{"formula": "tetragonal BaFe2As2", "sg": "I4/mmm", "case": "+3% uniaxial strain along [110], other dimensions held", "xc": "DFT (PBE)", "remark": "doubtful", "DOS near E_F (about ±0.2 eV) [states/eV per atom]": 0.625, "energy difference ΔE with respect to the unstrained lattice [meV per atom]": 8.230, "uniaxial stress (tension positive) [GPa]": 4.347}
{"formula": "gamma-Si₃N₄", "case": "(110) plane strained biaxially by +1.6%", "xc": "BLYP", "calculated E_g^dir [eV]": 3.277, "measured": "unstrained Si3N4 (Fd-3m): band gap = 5.05 eV"}
{"formula": "TiNbSi2", "sg": "Immm", "case": "-1.2% uniaxial strain along [010]", "xc": "PET-MAD-S 1.6 (machine-learned potential)", "volume [Å^3/atom]": 15.0}
{"formula": "Ta₂MoGa", "sg": "Fm3̄m, #225", "xc": "DFT (PBEsol)", "volume [Å^3/atom]": 16.3}
{"formula": "Si2VMo2N5", "sg": "R3m", "case": "+1.5% uniaxial strain along [0001]", "xc": "DFT (PBE)", "DOS near E_F (about ±0.2 eV) [states/eV per atom]": 0.412}
{"formula": "Sn₃Se₄S₂", "case": "sheet, uniaxial strain ε_yy = -1%, y in-plane and ⊥ shortest lattice vector", "xc": "r2SCAN meta-GGA", "harmonic mean of the directional hole effective masses [m0]": 0.409, "energy difference ΔE with respect to the unstrained lattice [meV per atom]": 0.914, "in-plane uniaxial stress (+ tensile, − compressive) [N/m]": -0.695}
{"formula": "TaPd", "sg": "P4/nmm", "xc": "optB88-vdW", "remark": "doubtful: it includes the strain energy of another functional's geometry", "E_f [eV per atom]": -0.36}
{"formula": "BaSrHf₂O₆", "sg": "P4/mmm, #123", "case": "uniaxially strained by -1% along [110]", "xc": "RPBE", "volume [Å^3/atom]": 14.7}
{"formula": "TaWS₄", "sg": "P6̄m2, #187", "xc": "rev-vdW-DF2", "remark": "without LO-TO splitting", "highest phonon wavenumber at q = 0 (without LO–TO splitting) [cm^-1]": 412}
{"formula": "NiCoAl₅", "sg": "R3m, #160", "xc": "PET-OMat-S (machine-learned potential)", "C44 [GPa]": 29.12, "ν_VRH": 0.357, "longitudinal wave speed c_L in a polycrystal [km/s]": 5.990, "speed of sound (shear waves, polycrystal) [km/s]": 2.821, "θ_D from elastic constants [K]": 391.3}
{"formula": "Cu₂InAlO₄", "sg": "P6̄m2, #187", "xc": "DFT (PBEsol)", "lattice parameter along the a axis [Å]": 3.069, "lattice parameter c [Å]": 23.07, "volumetric mass density [g/cc]": 5.874, "average nearest-neighbor distance [Å]": 1.894, "shortest center-to-vertex distance in the In coordination polyhedron [Å]": 2.133, "longest In bond length in the first coordination shell [Å]": 2.133}
{"formula": "W₃TiS₂Se₆", "sg": "P3m1, #156", "xc": "PBE+D3(BJ)", "volume [Å^3/atom]": 19.4}